Calculated properties

Compound  Symmetry  System  Functional  Volume [Å³ per atom]  measured
α-silver(II) fluoride  Pbca  uniaxial [100] strain of -3%  rev-vdW-DF2  14.0  unstrained AgF2 (Pbca): volume 13.59 Å³/atom (diffraction)
NbSTe  P-6m2  -  PBE+D3(BJ)  21.4  -
SiC3  P-4m2  -  DFT-PBE  8.1  -
Al3Co  P4/mmm  +2.4% isotropic strain within the (001) plane  DFT (r2SCAN)  14.0  -
ordered HfS0.5Se0.5Te  Cm  -1% isotropic strain within the (100) plane  PBE+D3(BJ)  25.8  -
Al6Ru4YEu  P6/mmm  -  DFT-PBEsol  17.0  -
WS2 (tungsten disulfide)  P6_3/mmc  +2.4% isotropic strain within the (0001) plane  GFN1-xTB (tight binding)  17.8  unstrained WS2 (P63/mmc): volume 17.68 Å³/atom (diffraction)
ordered RbCl0.75Br0.25  Pmmm  -  DFT-PBE  33.4  -
InSc3O6  Cm  -  DFT (LDA)  11.9  -
CoZrHfP  P2_1/m  -  PET-OMat-S (machine-learned potential)  16.4  -
Ni2CaO4  I4_1/a  +3.6% isotropic strain within the (001) plane  SCAN  11.2  -
L12 Pt3Ti  Pm-3m  -  optB88-vdW  15.4  volume 14.80 Å³/atom (diffraction)
cubic hafnium oxide  -  P = 4 GPa  MS2  10.6  HfO2 (Fm-3m) at ambient pressure: volume 11.15 Å³/atom (diffraction)
HfSiO4 (hafnium silicate)  I-4m2  +0.75% isotropic strain within the (001) plane  DFT (LDA)  11.1  unstrained HfSiO4 (I41/amd): volume 10.73 Å³/atom (diffraction)
In2Co3Te2  R-3m  ISPIN = 1  DFT (r2SCAN)  18.7  -
WRu3O8  R-3  -  PET-OMAD-S (machine-learned potential)  9.6  -
ordered Mg0.25Zn0.75O  P3m1  -  DFT (LDA)  11.5  -
YCu4Al8  I4/mmm  -1% biaxial strain in the (100) plane  DFT-PBE  15.1  -
CSi5  P3m1  -  revTPSS  16.6  -
ordered Ge1.5Si1.5N4  R3  -0.8% isotropic strain within the (0001) plane  DFT (LDA)  10.2  -
CoFeBaAs2  I-4m2  -  PET-OMat-S (machine-learned potential)  19.9  -
MoWTaP3  Amm2  uniaxial [100] strain of -1.2%  PET-MAD-S 1.6 (machine-learned potential)  14.8  -
delta′-NbN  P63/mmc  +3% biaxial strain in the (0001) plane  DFT-PBEsol  10.9  unstrained NbN (P63/mmc): volume 10.55 Å³/atom (diffraction)
SnSi2O6  C222  -  rigid-ion Morse (force field)  16.8  -